compound & symmetry & system & functional & cell volume per atom [Å3/atom] & expt. \\
\hline
BiSbTe$_{3}$ & R3m, no. 160 & at 1.5 GPa & PET-OMat-S+D3(BJ) (machine-learned potential) & 32 & - \\
ScZnTlC$_{2}$ & P$\bar{4}$m2, no. 115 & at 10 GPa & MACE-MPA-0 (machine-learned potential) & 15 & - \\
delta-WN & P$\bar{6}$m2, no. 187 & at 8 GPa & DFT-PBE & 10 & WN (P-6m2) at ambient pressure: volume 10.23 Å³/atom (diffraction) \\
W$_{2}$S$_{3}$Te & P3m1, no. 156 & under uniaxial strain of -1% in the [1$\bar{1}$00] direction & rev-vdW-DF2 & 19 & - \\
SnSi$_{7}$ & P$\bar{4}$3m, no. 215 & - & DFT (r2SCAN) & 22 & - \\
BaSrHf2O6 & P4/mmm & uniaxial strain ∥ [001]: +1.2% & PET-OMAD-S (machine-learned potential) & 14 & - \\
LiBiNb$_{2}$O$_{6}$ & P4/mmm, no. 123 & - & DFT-PBE & 13 & - \\
Rb$_{2}$Au$_{2}$I$_{3}$Cl$_{3}$ & Fmm2, no. 42 & - & BLYP+D3 & 38 & - \\
Li$_{4}$CuAsF$_{3}$ & P6/mmm, no. 191 & at 1.5 GPa & MACE-MPA-0 (machine-learned potential) & 14 & - \\
Hf5NbC6 & C2/m & -2% biaxial strain in the (001) plane & DFT-PBE & 12 & - \\
CsCl-type RbCl & - & -0.5% biaxial strain parallel to (110) & PET-OMat-S (machine-learned potential) & 32 & unstrained RbCl (Fm-3m): volume 35.60 Å³/atom (diffraction) \\
monoclinic Cr3Se4 & C2/m & +1% uniaxial strain along [010] & DFT-PBE & 20 & - \\
HfNbSi$_{2}$C$_{4}$ & P3m1, no. 156 & under uniaxial strain of +0.75% in the [0001] direction & optB88-vdW & 13 & - \\
TiWN$_{2}$ & P$\bar{6}$m2, no. 187 & at 4 GPa & PET-OMAD-S (machine-learned potential) & 9 & - \\
rock salt CaS & Fm$\bar{3}$m, no. 225 & at 1 GPa & DFT-PBEsol & 22 & CaS (Fm-3m) at ambient pressure: volume 23.03 Å³/atom (diffraction) \\
PdAu3Sn & P3m1 & -0.75% biaxial strain in the (0001) plane & DFT-PBE & 20 & - \\